* Mg<sub>2</sub>V<sub>2</sub>O<sub>7</sub> (C2/m): r²SCAN (remark: doubtful: two programs disagree under PBEsol) lowest zone-center optical phonon frequency (negative if imaginary) 96.68 cm-1
* SrSn<sub>4</sub>Se<sub>5</sub> (Immm), -3% uniaxial strain along [010]: HISS V/N 27 Å3/atom
* CsRbInGaO<sub>4</sub> (I-4), at 9 GPa: GGA-PBEsol V/N 16 Å3/atom
* Ag2InGaSe4 (I-4): GGA-PBEsol c<sub>44</sub> 21.75 GPa, Poisson's ratio (Voigt–Reuss–Hill average) 0.370, polycrystalline longitudinal sound velocity 3.700 km/s, transverse acoustic velocity v<sub>T</sub> in polycrystalline form 1.683 km/s, elastic Debye temperature θ<sub>D</sub> 191.2 K
* Ba<sub>2</sub>SrCaS<sub>4</sub> (P2/m): TASK (remark: doubtful) electron effective mass m* 0.46 m0
* Sc<sub>2</sub>InN<sub>3</sub> (P-3m1), -3.6% biaxial strain in the (0001) plane, other dimensions held: r²SCAN computed band gap 1.2 eV
* Zr<sub>2</sub>TiMo<sub>3</sub>N<sub>6</sub> (P312): DFT-LDA V/N 10 Å3/atom
* TiBiS<sub>2</sub> (P-6m2): HSE bulk modulus B 76 GPa
* high-pressure clinoenstatite (MgSiO3) (C2/c), at 8 GPa: HSE V/N 10 Å3/atom [expt.: MgSiO3 (Pbca) at ambient pressure: volume = 10.41 Å³/atom (diffraction)]
* Al<sub>2</sub>GeO<sub>5</sub> (Cmcm): LAK computed band gap 5.1 eV
* CdHg<sub>2</sub>Zn<sub>3</sub>Te<sub>6</sub> (P3m1): r²SCAN (remark: doubtful) κ<sub>L</sub>,c(300 K) 0.693 W/m-K
* ScRhH<sub>6</sub> (R-3m): GGA-PBEsol c<sub>33</sub> 149.9 GPa, c<sub>44</sub> 32.11 GPa, Poisson's ratio (Voigt–Reuss–Hill average) 0.298, polycrystalline longitudinal sound velocity 5.786 km/s, transverse acoustic velocity v<sub>T</sub> in polycrystalline form 3.102 km/s, elastic Debye temperature θ<sub>D</sub> 538.1 K
* CaPbSeO<sub>6</sub> (P312): GGA-PBEsol ΔE<sub>f</sub> -1.3 eV per atom
* Cu2GaZn3 (P-4m2): MACE-MPA-0 (machine-learned potential) lowest zone-center optical phonon frequency (negative if imaginary) 76.09 cm-1
* Ba<sub>3</sub>Cd<sub>2</sub>Sb<sub>4</sub> (C2/m): LDA+U V/N 33 Å3/atom [expt.: volume = 34.31 Å³/atom (120 K, diffraction)]
* InGa<sub>3</sub>N<sub>4</sub> (P3m1): r²SCAN mass density 6.370 g cm⁻³, mean NN distance 1.962 Å, lattice constant a 3.267 Å, unit-cell edge length c 10.72 Å, N-site bond length averaged over the 4 nearest neighbours 2.006 Å
* Cd4Zn3S5Te2 (R3m), at 4.5 GPa: r²SCAN (remark: without LO-TO splitting) maximum zone-center phonon frequency (no LO-TO splitting) 349 cm-1
* L12 Ni<sub>3</sub>Sn (Pm-3m): GGA-PBEsol DOS near E<sub>F</sub> (about ±0.2 eV) 0.697 states/eV per atom, Fermi velocity averaged over the Fermi surface 1.500 10⁵ m/s
* CoPd<sub>3</sub> (P4/mmm): SOGGA net spin moment 0.7 μB/atom [expt.: CoPd3 (alloy, Fm-3m): saturation moment per atom = 0.85 μB (magnetic induction)]
* As<sub>3</sub>PS<sub>6</sub> (Pm): r²SCAN electron effective mass m* 0.30 m0
* wurtzite ZnS, +1.5% uniaxial strain along [1-100]: PET-OMat-S (machine-learned potential) V/N 20 Å3/atom [expt.: unstrained ZnS (P63mc): volume = 19.81 Å³/atom (diffraction)]
* Mg<sub>2</sub>Si (Fm-3m), -2% biaxial strain in the (111) plane: N12 V/N 19 Å3/atom [expt.: unstrained Mg2Si (Fm-3m): volume = 21.22 Å³/atom (diffraction)]
* AgCu (P6<sub>3</sub>/mmc): PET-OMat-S (machine-learned potential) (remark: without LO-TO splitting) maximum zone-center phonon frequency (no LO-TO splitting) 266 cm-1
* Y2CuAu (Fm-3m), on the lattice of Y2CuGa: r²SCAN computed band gap 0.0 eV
* Zn<sub>6</sub>Se<sub>5</sub>O (Pm): GGA-PBEsol V/N 20 Å3/atom
* Cd<sub>3</sub>ZnTe<sub>3</sub>S (Pmm2): Stillinger-Weber (force field) V/N 30 Å3/atom
* Ba<sub>2</sub>MgTeO<sub>6</sub> (Fm-3m): GGA-PBEsol isotropic shear modulus μ (Hill approximation) 79.99 GPa, E<sub>Hill</sub> 197.8 GPa, c<sub>11</sub> 206.1 GPa, c<sub>12</sub> 84.75 GPa, c<sub>44</sub> 96.23 GPa, Poisson's ratio (Voigt–Reuss–Hill average) 0.237
* Ga<sub>5</sub>P<sub>2</sub>As<sub>2</sub>Sb (R3m), at 1.5 GPa: PET-OMat-S+D3(BJ) (machine-learned potential) lowest zone-center optical phonon frequency (negative if imaginary) 35.29 cm-1
* Ca<sub>2</sub>SnSe<sub>3</sub> (P-3m1): DFT-LDA computed band gap 1.2 eV
* Pt<sub>4</sub>AgTiCu<sub>4</sub> (Pmmm): HSE DOS near E<sub>F</sub> (about ±0.2 eV) 0.308 states/eV per atom
* PtPdSi (F-43m): WC DOS near E<sub>F</sub> (about ±0.2 eV) 0.469 states/eV per atom, Fermi velocity averaged over the Fermi surface 6.317 10⁵ m/s
* Sb<sub>2</sub>Se<sub>3</sub> (P-3m1): rVV10 lowest zone-center optical phonon frequency (negative if imaginary) 48.35 cm-1